DFT results

Compound  Space group  Case  Functional  Remark  Result  experiment
ordered Ga0.25Al0.75S  I-42m  at 5 GPa  GGA-PBEsol  -  average DOS within approximately ±0.2 eV of the Fermi level 0.088 states/eV per atom  -
rock-salt ZrN  -  -  BLYP  -  average DOS within approximately ±0.2 eV of the Fermi level 0.357 states/eV per atom; average vF 9.655 10⁵ m/s; isotropic shear modulus μ (Hill approximation) 135.2 GPa; E_VRH 339.1 GPa; elastic modulus C11 468.2 GPa; elastic modulus C12 111.1 GPa  shear modulus 160 GPa, Young's modulus 510 GPa (fcc), C11 471 GPa (295 K, neutron scattering), C12 88 GPa (rock salt)
intermetallic TiTaNb2Ru4  Amm2  -  MS2  -  average DOS within approximately ±0.2 eV of the Fermi level 0.931 states/eV per atom  -
intermetallic Co3NiCu2  Cm  +2% uniaxial strain along [010]  RPBE  -  average DOS within approximately ±0.2 eV of the Fermi level 0.966 states/eV per atom; DOS spin polarization near EF -65.85 %; maximum site-projected spin moment 1.696 μ_B  -
intermetallic Au4InSn  C2  -0.8% biaxial strain in the (001) plane  GGA-PBEsol  -  average DOS within approximately ±0.2 eV of the Fermi level 0.301 states/eV per atom; strain energy 1.056 meV/atom; mean in-plane stress σ∥ (positive = tensile) -1.212 GPa  -
γ-Ni  -  -  GGA-PBE  -  average DOS within approximately ±0.2 eV of the Fermi level 1.645 states/eV per atom; average vF 2.884 10⁵ m/s; DOS spin polarization near EF -78.99 %; maximum site-projected spin moment 0.686 μ_B  ordered moment 0.62 μB (for Ni, neutron scattering)
ordered CdS0.5Se0.5  R-3m  -  rev-vdW-DF2  doubtful  average DOS within approximately ±0.2 eV of the Fermi level 0.121 states/eV per atom  -
WNb2CN2  P3m1  +0.8% uniaxial strain along [0001]  GGA-PBEsol  -  average DOS within approximately ±0.2 eV of the Fermi level 0.179 states/eV per atom  -